Calculated properties

[MACE-MPA-0 (machine-learned potential)] Gd2Cu2In in P4/mbm: volume = 22.1 Å³ per atom
[DFT-HSE06] rhombohedral HgGa4As4Se in R3m, rhombohedral: volume = 24.0 Å³ per atom
[DFT-r2SCAN] trigonal Ga6NP4As in P3m1, trigonal, at 5 GPa: volume = 18.2 Å³ per atom
[r2SCAN+D3(BJ)-ATM] Nb8Au in I4/mmm: volume = 17.8 Å³ per atom
[DFT-r2SCAN] cubic NpAl3 in Pm-3m, cubic, [110] axis strained uniaxially by +1.5% (remark: not the ground state): volume = 19.3 Å³ per atom
[r2SCAN+D3(BJ)] orthorhombic IrCuAl2 in Cmme, orthorhombic, [010] axis strained uniaxially by -2.4%: volume = 12.9 Å³ per atom
[DFT-PBEsol] β-BeO, (001) plane strained biaxially by -0.5%: volume = 7.1 Å³ per atom [measured: unstrained BeO (P42/mnm): volume 6.97 Å³/atom (diffraction)]
[DFT-PBEsol] cubic CaH2 in Fm-3m, cubic, (001) plane strained biaxially by -0.5%: volume = 12.8 Å³ per atom [measured: unstrained CaH2 (Pnma): volume 12.25 Å³/atom (150 K, diffraction)]
[DFT-PBEsol] tetragonal Cd3W2N6 in I4/mmm, tetragonal: volume = 13.1 Å³ per atom
[DFT-PBEsol] MoSi2-type Zr2Cu: volume = 18.7 Å³ per atom [measured: volume 19.33 Å³/atom (diffraction)]
[DFT-HSE06] hexagonal BaRh3Sn2 in P6/mmm, hexagonal: volume = 20.9 Å³ per atom
[DFT-HSE06] tetragonal VNi3Se4 in P-42m, tetragonal, (001) plane strained biaxially by +1%: volume = 19.2 Å³ per atom